DFT results

formula; symmetry; observed; functional; result
Tl2Lu2SnS5; R3m; -; r2SCAN+rVV10; average volume per atom 24.8 Å^3/atom
RuAs; Pnma; -; r²SCAN; E_form -0.31 eV per atom
CaVO3; Imma; CaVO3 (perovskite type, Pnma): density 4.291 g/cm³ (X-ray cell volume); r²SCAN; "density ρ 4.32 g/cm³; energy relative to competing phases 7 meV per atom; cohesive energy E_c 6.07 eV per atom; DOS at E_F 0.29 per eV per atom"
Ag2ZnSe2; P-4m2, No. 115; -; r2SCAN+rVV10; computed band gap E_g 0.00 eV
ZnBe3ReN5; P21, No. 4; -; r2SCAN+rVV10; "density ρ 6.12 g/cm³; energy relative to competing phases 58 meV per atom; cohesive energy E_c 5.18 eV per atom"
LaAuO3; Pbcm, No. 57; -; HSE06; computed band gap E_g 3.51 eV
NpNi4Cd; F-43m, No. 216; -; r²SCAN; net magnetic moment μ 0.00 μB/atom
PbCdO3; R-3, No. 148; -; r2SCAN+rVV10; "density ρ 8.83 g/cm³; energy relative to competing phases -6 meV per atom; cohesive energy E_c 3.78 eV per atom"
Hf2ReIr; Fm-3m, No. 225; -; r²SCAN; net magnetic moment μ 0.00 μB/atom
AgMnF3; R-3c, No. 167; -; r2SCAN+U; average volume per atom 13.6 Å^3/atom
In3GaP4; Pm; In0.75Ga0.25P (P63mc): band gap 1.6 eV (nanostructure, 10 K, photoluminescence assigned to band-to-band emission); HSE06; "computed E_g^dir 1.45 eV; density ρ 4.60 g/cm³; energy relative to competing phases 26 meV per atom"
K2HgSnTe4; I-42m; -; DD-RSH-CAM with spin-orbit coupling; computed DD-RSH-CAM E_g(min. direct) − E_g(fundamental) 0.36 eV
Re3Be2Si4; C2, No. 5; -; r²SCAN; net magnetic moment μ 0.00 μB/atom
Cd2Si2SbAs3; C2, No. 5; -; r2SCAN+rVV10; E_form -0.12 eV per atom
NaGdHg2O4; C2/c; -; r²SCAN; computed band gap E_g 2.73 eV
Na2WReO6; P21/c, No. 14; -; r2SCAN+rVV10; average volume per atom 11.2 Å^3/atom